hexagonal Bi$_2$PtSr$_6$(10-10) (P-62m), 7.6 Å thick layer; optPBE-vdW (remark: doubtful: it includes the strain energy of another functional's geometry); surface energy: 0.50 J/m²
rhombohedral LaKS$_2$(11-20) (R-3m), 10.6 Å thick layer; LDA; computed band gap: 1.93 eV [experiment: LaKS2 (R-3m): band gap = 3.82 eV (doped, band edge in photoluminescence excitation)]
rhombohedral Al$_7$La$_3$Mg$_2$ (R-3m); r2SCAN; lattice constant a: 5.774 Å; lattice constant c: 27.48 Å
orthorhombic CrThS$_3$(1 0 0) (Pnma), 14.2 Å thick layer; PBEsol (remark: not the ground state); mean distance to the nearest neighbour: 2.443 Å; distance between the film's outermost nuclei: 13.20 Å; shortest distance between two atoms: 2.322 Å